Simulation summary

1. tetragonal scheelite BiVO4 (I41/a): r²SCAN+rVV10 atomic volume 12.6 Å^3/atom [experimental value: BiVO4 (Pbcn): volume 13.51 Å³/atom (diffraction)]
2. α-diiron trioxide (R-3c): MS2 magnetic moment per atom 0.40 μB/atom [experimental value: saturation moment per atom 0.002 μB (α (hematite), in a saturating field, along perpendicular to [111], weak ferromagnetic moment of canted antiferromagnet)]
3. diaspore (aluminium oxide hydroxide): r²SCAN+D4 atomic volume 7.3 Å^3/atom [experimental value: volume 7.37 Å³/atom (diffraction)]
4. anglesite (PbSO4) (Pnma): RPBE calculated minimum direct energy gap 4.14 eV